Task: estimate the PBE+D3(BJ) result for ZrSe3 (space group P21/m).
Answer: volume per atom 23.1 Å³ per atom
In the lab, it shows a volume of 23.89 Å³/atom (diffraction).

Q: What does GGA-PBEsol give for a (111)-cut slab of Fe3Ge (about 8 Å thick, with Ni for the outermost Fe)?
A: The magnetization M is 0.91 Bohr magnetons per atom.